Simulation summary

optB88-vdW run on Ruddlesden-Popper Ba2SnO4 [I4/mmm], +1.6% uniaxial strain along [001] finished: volume = 17.4 Å³/atom [lab value: unstrained Ba2SnO4 (I4/mmm): volume 16.17 Å³/atom (diffraction)]
GGA-PBEsol run on AsGa finished: volume = 22.7 Å³/atom [lab value: volume 22.59 Å³/atom (diffraction)]
SevenNet-l3i5 (machine-learned potential) run on AlRuTi2 [P4/mmm] finished: volume = 15.2 Å³/atom
r²SCAN run on rock-salt ScAs [Fm-3m], +2.4% biaxial strain in the (001) plane finished: volume = 21.3 Å³/atom [lab value: unstrained ScAs (Fm-3m): volume 20.39 Å³/atom (diffraction)]
r²SCAN run on cubic AsB, (110) in-plane biaxial strain of +1.2% finished: volume = 14.0 Å³/atom [lab value: unstrained AsB (F-43m): volume 13.63 Å³/atom (diffraction)]
revTPSS run on AuInLi2 [F-43m] finished: volume = 16.6 Å³/atom [lab value: volume 16.90 Å³/atom (diffraction)]
PBE+D3(BJ) run on BaSi [Cmcm] finished: volume = 30.3 Å³/atom [lab value: volume 30.97 Å³/atom (diffraction)]
GGA-PBE run on C4NbTa2V [P4/mmm] finished: volume = 10.8 Å³/atom
revPBE run on IrPd [P4/mmm] finished: volume = 14.9 Å³/atom
AM05 run on face-centered cubic Rb finished: volume = 73.2 Å³/atom [lab value: Rb (Im-3m): volume 88.37 Å³/atom (77 K, diffraction)]
GGA-PBE run on pyrite-type OsSe2 finished: volume = 18.1 Å³/atom [lab value: volume 17.52 Å³/atom (diffraction)]
GGA-PBEsol run on MgCuSn [F-43m] finished: volume = 19.4 Å³/atom [lab value: volume 20.09 Å³/atom (diffraction)]
GGA-PBEsol run on GaInN2 [R-3m], (0001) in-plane biaxial strain of -3% finished: volume = 10.5 Å³/atom
GGA-PBEsol run on TiB [Pnma] finished: volume = 10.4 Å³/atom [lab value: volume 10.67 Å³/atom (diffraction)]
GGA-PBEsol run on wurtzite CdSe [P6_3mc], at p = 2 GPa finished: volume = 27.3 Å³/atom [lab value: CdSe (P63mc) at ambient pressure: volume 28.05 Å³/atom (diffraction)]
PBE+D3(BJ) run on beta-brass (CuZn) [Pm-3m] finished: volume = 12.4 Å³/atom [lab value: volume 12.77 Å³/atom (diffraction)]